DFT results

Within DFT-PBE, tetragonal PrCr₄C₄ (space group P4₂/n) is found to have a cell volume per atom of 10.6 A^3/atom.
PtCo2Al6 (space group P4/mmm) (at 4 GPa) was studied in DFT-PBEsol, where its cell volume per atom equals 15.2 A^3/atom.
tetragonal PbTiO₃ was studied in revPBE, where its cell volume per atom equals 14.7 A^3/atom. Experiment gives PbTiO3 (P4mm) a volume of 12.62 Å³/atom (298 K, diffraction).
LuGa3 (space group Pm-3m) (+4.5% uniaxial strain along [111]) was studied in DFT-PBE, where its cell volume per atom equals 19.2 A^3/atom. Experiment gives unstrained LuGa3 (Pm-3m) a volume of 18.11 Å³/atom (diffraction).
Within DFT-PBEsol, AuInSn (space group Amm2) (+2% uniaxial strain along [001]) is found to have a cell volume per atom of 24.0 A^3/atom.
Within DFT-PBEsol, ScInN2 (space group P3m1) is found to have a cell volume per atom of 11.8 A^3/atom.
AgBr (space group F-43m) was studied in DFT (LDA), where its cell volume per atom equals 27.9 A^3/atom. Measurements on AgBr (Fm-3m) find a volume of 24.04 Å³/atom (diffraction).
Within DFT (LDA), monoclinic ordered Si₂.₅Ge₀.₅N₄ (space group Cc) is found to have a cell volume per atom of 10.5 A^3/atom.
Within DFT-PBE, tetragonal ordered Hf₀.₅Ti₀.₅O₂ (space group I4₁/amd) is found to have a cell volume per atom of 12.2 A^3/atom.
Within WC, trigonal AuBiSn₂ (space group P-3m1) is found to have a cell volume per atom of 27.5 A^3/atom.
LaNdCuO4 (space group I4mm) (-0.8% uniaxial strain along [110]) was studied in DFT-PBE, where its cell volume per atom equals 13.9 A^3/atom.
Within DFT-PBEsol, orthorhombic ordered Hf₀.₂₅Ti₀.₇₅O₂ (space group C222) (uniaxial [100] strain of +2.25%) is found to have a cell volume per atom of 12.0 A^3/atom.
tetragonal BaAl₂ZrO₆ (space group P4/mmm) was studied in rigid-ion Morse (force field), where its cell volume per atom equals 10.6 A^3/atom.
Ge2Al2S5 (space group P-3m1) was studied in rev-vdW-DF2, where its cell volume per atom equals 19.1 A^3/atom.
Within rSCAN, rhombohedral ordered AlP₀.₅As₀.₅ (space group R3m) is found to have a cell volume per atom of 21.7 A^3/atom.
L12 Pt3In (space group Pm-3m) was studied in DFT-PBE, where its cell volume per atom equals 16.7 A^3/atom. Experimentally, Pt3In (Pm-3m) has a volume of 15.86 Å³/atom (diffraction).
orthorhombic LaMnSi₂ (space group Cmcm) was studied in PET-OMat-S (machine-learned potential), where its cell volume per atom equals 18.6 A^3/atom. Measurements on LaMnSi2 (Cmcm) find a volume of 18.86 Å³/atom (293 K, diffraction).
Fe5Pt2Ni3 (space group P4/mmm) (-1% biaxial strain in the (001) plane) was studied in PET-OMat-S (machine-learned potential), where its cell volume per atom equals 12.1 A^3/atom.
Within PET-OMat-S (machine-learned potential), trigonal HfVTiN₃ (space group P-3m1) (33% unlike-species pairs, P-3m1 ordering) is found to have a cell volume per atom of 10.1 A^3/atom.
hexagonal LiCdC₁₂ (space group P6/mmm) was studied in DFT-PBE (remark: doubtful), where its cell volume per atom equals 13.9 A^3/atom.
cubic RbFeF₃ was studied in DFT-PBEsol (remark: not the ground state), where its cell volume per atom equals 14.1 A^3/atom.
TaNb2C3 (space group Immm) (-2.25% uniaxial strain along [001]) was studied in rev-vdW-DF2, where its cell volume per atom equals 11.1 A^3/atom.
Within PBEsol+U, CaAl2TiO6 (space group I-42m) is found to have a cell volume per atom of 9.6 A^3/atom.
Within DFT-PBEsol, cubic Pt (space group Fm-3m) is found to have a cell volume per atom of 15.0 A^3/atom. In experiments on Pt (Fm-3m), the volume is 15.09 Å³/atom (diffraction).